Computed values

Crystal	Symmetry	System	Functional	Remark	Result	experiment
alpha-LiAlO2	R-3m	-1.2% biaxial strain in the (0001) plane	DFT-PBEsol	-	strain energy per atom 4.006 meV atom⁻¹; average in-plane stress (tensile positive) -6.255 GPa	-
HfTiO4	P21/m	+3.6% uniaxial strain along [010]	DFT-PBEsol	-	average volume per atom 11 A^3/atom	-
AlNb$_2$C MAX phase	-	-	PET-MAD-S 1.6 (machine-learned potential)	-	average volume per atom 15 A^3/atom	-
Pd$_2$CoFe	#225	-	DFT-PBEsol	-	enthalpy of formation 0.2 eV per atom	-
Mo$_2$HfN$_3$	#194	-	DFT-PBE	-	mean density of states in a window of roughly ±0.4 eV centred on E$_F$ 0.350 states/eV per atom; energy relative to the ordered P$\bar{6}$m2 structure -16.60 meV atom⁻¹	-
PtSnSe$_4$	-	2D sheet, under an in-plane biaxial strain of +0.5%	DFT-PBEsol	-	mean NN distance 2.542 Å; thickness between the outermost atoms 2.984 Å; smallest first-neighbour distance of platinum 2.511 Å; longest Pt–X distance (X = first-shell neighbor) 2.513 Å	-
GaAl3As4	Amm2	-	HSE03	-	computed minimum vertical band gap 1.766 eV	Ga0.25Al0.75As (alloy, F-43m): smallest direct gap = 2.42 eV (300 K, Schottky barrier photoresponse)
Y2Sc3GaN6	P3m1	-	DFT-r2SCAN	doubtful: it includes the strain energy of another functional's geometry	enthalpy of formation -1.7 eV per atom	-
In2GaAl2P5	R3m	-	PET-MAD-S 1.6 (machine-learned potential)	-	enthalpy of formation -0.5 eV per atom	-
SbGaAs$_2$	#160	-	DFT-PBEsol	-	softest optical mode frequency at q = 0 (negative if unstable) 21.44 1/cm	-
Ti$_2$HfSiO$_8$	#47	under 2.5 GPa pressure	DFT-PBE	-	average volume per atom 10 A^3/atom	-
TaVC$_2$	#174	under 10 GPa pressure	WC	doubtful: the average over energy may be far from the value at the Fermi level itself, and can even change the other way	mean density of states in a window of roughly ±0.4 eV centred on E$_F$ 0.453 states/eV per atom	-
K2TaCl6	Fm-3m	+2% uniaxial strain along [110]	DFT-PBEsol	-	average volume per atom 26 A^3/atom	unstrained K2TaCl6 (Fm-3m): volume = 27.72 Å³/atom (293 K, diffraction)
ZrSSe	-	2D sheet	DFT (LDA)	-	mean 2D Young's modulus 72.01 N/m	-
Nb$_2$TaC$_3$	#71	(100) in-plane biaxial strain of -2.4%	DFT-PBE	-	average volume per atom 11 A^3/atom	-
tetragonal WO$_3$	#130	-	PBE0@PBE	-	computed minimum vertical band gap 3.374 eV	WO3 (P21/c): smallest direct gap = 3.5 eV (direct optical gap, photoelectrochemical)
pyrite-type MgTe$_2$	-	(111) in-plane biaxial strain of +1.5%	MACE-MPA-0 (machine-learned potential)	-	strain energy per atom 2.913 meV atom⁻¹; average in-plane stress (tensile positive) 1.007 GPa	-
ZrHfSr$_2$O$_6$	#87	(110) in-plane biaxial strain of -1%	MACE-MPA-0+D3(BJ) (machine-learned potential)	-	strain energy per atom 3.279 meV atom⁻¹; average in-plane stress (tensile positive) -3.842 GPa	-
ordered InAs$_{0.5}$Sb$_{0.5}$	#115	-	PBE+D3	doubtful	stiffness matrix element C44 26.31 GPa; Hill-averaged Poisson ratio 0.310; Vickers hardness (empirical model) 2.983 GPa; speed of sound (longitudinal, polycrystalline) 3.624 km s⁻¹; aggregate shear-wave velocity V$_S$ 1.901 km s⁻¹; Debye temperature derived from elastic moduli 198.6 K	-
β-FeB	#62	-	DFT-PBE	-	lattice parameter along the a axis 5.443 Å; b-axis lattice constant 2.948 Å; c-axis lattice parameter 4.005 Å; calculated density 6.891 g cm⁻³; mean NN distance 1.968 Å; smallest first-neighbour distance of iron 2.144 Å	a = 5.502, b = 2.948, c = 4.06 Å (300 K, diffraction, on the paper's own axes), density = 6.75 g/cm³
ordered Hg$_{0.5}$Zn$_{0.5}$Te	#186	-	DFT-PBE	-	calculated density 6.534 g cm⁻³; mean NN distance 2.731 Å; lattice parameter along the a axis 4.533 Å; c-axis lattice parameter 14.88 Å; average Te-site bond length (4 nearest neighbors) 2.784 Å	-
BN	#187	(0001) in-plane biaxial strain of +1%	r2SCAN+rVV10	-	average volume per atom 9 A^3/atom	unstrained BN (F-43m): volume = 5.91 Å³/atom (diffraction)
alpha-Ti	-	(0001) in-plane biaxial strain of +0.5%	DFT-PBEsol	without LO-TO splitting	highest optical phonon frequency at Γ 197 1/cm	-
FeCrSc$_2$O$_6$	#146	-	PET-OMat-S (machine-learned potential)	-	stiffness matrix element C44 83.54 GPa	-